Simulation summary

crystal  space group  case  theory  volume [Å³/atom]  lab value
Pd₂Au  No. 15  -  EAM (force field)  15.5  -
Ag₂CuSiTe₄  No. 121  under uniaxial strain of +3% in the [001] direction  hybrid DFT (HSE06)  29.0  -
cubic Laves phase NbCo₂  -  under uniaxial strain of +1% in the [111] direction  DFT (r2SCAN)  12.4  unstrained NbCo2 (Fd-3m): volume = 12.95 Å³/atom (diffraction)
Ag₇Si  No. 225  -  hybrid DFT (HSE06)  17.3  -
C₂ClNO  No. 2  at p = 6 GPa  vdW-DF-cx  12.6  -
LuAg₂In  No. 139  -  hybrid DFT (HSE06)  20.6  -
BaCaBiF  P4/nmm  -  DFT (PBEsol)  29.5  -
SrO2  Immm  +1% uniaxial strain along [100]  DFT (r2SCAN)  15.3  unstrained SrO2 (I4/mmm): volume = 13.76 Å³/atom (diffraction)